Cd2SSe (P3m1), +3% biaxial strain in the (11-20) plane | MACE-MPA-0 (machine-learned potential) | volume: 29.1 Å³/atom
monoclinic Ga2O3, +3% (001) biaxial strain | GFN1-xTB (tight binding) | volume: 11.7 Å³/atom; vs experiment: unstrained Ga2O3 (C2/m): volume = 10.44 Å³/atom (273 K, diffraction)
PdAu (R-3m), -0.5% (10-10) biaxial strain | EAM (force field) | volume: 15.8 Å³/atom
ordered In0.5Al0.5N (R-3m) | RPBE | volume: 10.8 Å³/atom
MnNi (R-3m) | DFT-PBEsol (remark: doubtful) | volume: 10.3 Å³/atom; vs experiment: MnNi (P4/mmm): volume = 11.89 Å³/atom (diffraction)
ordered Sn0.5Ge0.25Si0.25 (P3m1), +1.5% (0001) biaxial strain | PET-OMAD-S (machine-learned potential) | volume: 28.3 Å³/atom
rhombohedral BaTiO3, +1.6% (0001) biaxial strain | PET-MAD-S 1.6 (machine-learned potential) | volume: 13.4 Å³/atom; vs experiment: unstrained BaTiO3 (R3m): volume = 12.84 Å³/atom (diffraction)
Co3Ni3Cu2 (Pmm2), +1% (100) biaxial strain | DFT-PBEsol | volume: 10.8 Å³/atom
Sb2TiFeO6 (Pmm2) | DFT-PBEsol (remark: not the ground state) | volume: 13.0 Å³/atom
PdMoTe4 (P-3m1), at 1.5 GPa | rev-vdW-DF2 | volume: 24.6 Å³/atom
dhcp La, relaxed from P63/mmc | DFT-PBE | volume: 37.6 Å³/atom; vs experiment: volume = 37.42 Å³/atom (diffraction)
CSi3 (P-4m2) | DFT-PBE | volume: 15.1 Å³/atom
NbMo3C2N2 (Pm), -1.6% biaxial strain in the (010) plane | PET-MAD-S 1.6 (machine-learned potential) | volume: 10.4 Å³/atom
RbNiInF6 (Imma) | PBE+U | volume: 17.4 Å³/atom
ordered Sn0.125Si0.375Ge0.5 (Amm2), at p = 3 GPa | DFT-PBE | volume: 22.9 Å³/atom
rock salt CdTe (Fm-3m) | RPBE | volume: 30.0 Å³/atom; vs experiment: CdTe (F-43m): volume = 34.01 Å³/atom (diffraction)
Sc2InAl2N5 (C2/m), -0.5% (010) biaxial strain | PET-OMat-S (machine-learned potential) | volume: 10.6 Å³/atom
PdNiZn2 (P4/mmm), -1.6% strain applied along the [110] axis | PET-OMat-S (machine-learned potential) | volume: 13.3 Å³/atom
Ti5C2N3 (R-3m), +1% (0001) biaxial strain | GFN1-xTB (tight binding) | volume: 9.6 Å³/atom
Li4Co3WO8 (R-3m) | PBE+U | volume: 9.7 Å³/atom
ordered InTe0.5S0.5 (Fmmm), -2% (100) biaxial strain | DFT (r2SCAN) | volume: 29.3 Å³/atom
Bi2Sb2S3Te3 (R3m), +1% (001) biaxial strain | PBE+D3(BJ) | volume: 28.4 Å³/atom
CuAlTe2 (P3m1) | DFT (LDA) | volume: 26.1 Å³/atom
Zr2Pd5Zn5 (Cm) | DFT-PBE | volume: 16.5 Å³/atom